{"compound": "cubic Mn4ZrTa", "space_group": "F-43m", "method": "SevenNet-l3i5 (machine-learned potential)", "volume [Å^3/atom]": 14.0}
{"compound": "NbIrCo", "space_group": "P63/mmc", "system": "at 8 GPa", "method": "HSE06", "volume [Å^3/atom]": 13.2}
{"compound": "tetragonal In2NiPd", "space_group": "P4/mmm", "method": "LDA", "volume [Å^3/atom]": 15.6}
{"compound": "rhombohedral TiYN2", "space_group": "R-3m", "method": "r²SCAN", "volume [Å^3/atom]": 11.7}
{"compound": "monoclinic PtPdSr2H8", "space_group": "C2/m", "method": "r2SCAN+SOC", "volume [Å^3/atom]": 12.3}
{"compound": "orthorhombic Ni2LaCaSi4", "space_group": "Amm2", "method": "PBEsol", "volume [Å^3/atom]": 17.0}
{"compound": "rhombohedral LaGaO3", "space_group": "R-3c", "system": "at 10 GPa", "method": "r²SCAN", "volume [Å^3/atom]": 11.3, "observed": "LaGaO3 (R-3c) at ambient pressure: volume = 11.91 Å³/atom (diffraction)"}
{"compound": "tetragonal Au2CuY", "space_group": "P4/mmm", "method": "optB86b-vdW", "volume [Å^3/atom]": 18.9}
{"compound": "Ga2AlNAs2", "space_group": "I-4m2", "system": "at 5 GPa", "method": "PET-OMat-S (machine-learned potential)", "volume [Å^3/atom]": 18.1}
{"compound": "Al2S2Se", "space_group": "I41md", "method": "revM06", "volume [Å^3/atom]": 23.9}
{"compound": "tetragonal InPd2Pt", "space_group": "P4/mmm", "method": "r2SCAN-L", "volume [Å^3/atom]": 16.4}
{"compound": "rhombohedral Al3PO7", "space_group": "R3m", "method": "AM05", "volume [Å^3/atom]": 10.2}
{"compound": "cubic double perovskite NbAlSr2O6", "method": "r²SCAN", "volume [Å^3/atom]": 11.8}
{"compound": "tetragonal IrTa", "space_group": "P4/mmm", "system": "uniaxial [100] strain of +1.5%", "method": "HSE06", "volume [Å^3/atom]": 15.8, "observed": "unstrained IrTa (Pmma): volume = 15.47 Å³/atom (diffraction)"}
{"compound": "trigonal Sc2S", "space_group": "P-3m1", "method": "LAK", "volume [Å^3/atom]": 21.5}
{"compound": "rhombohedral PbSi3Ge4", "space_group": "R3m", "system": "under biaxial strain of -1.5% in the (0001) plane", "method": "PBEsol", "volume [Å^3/atom]": 23.0}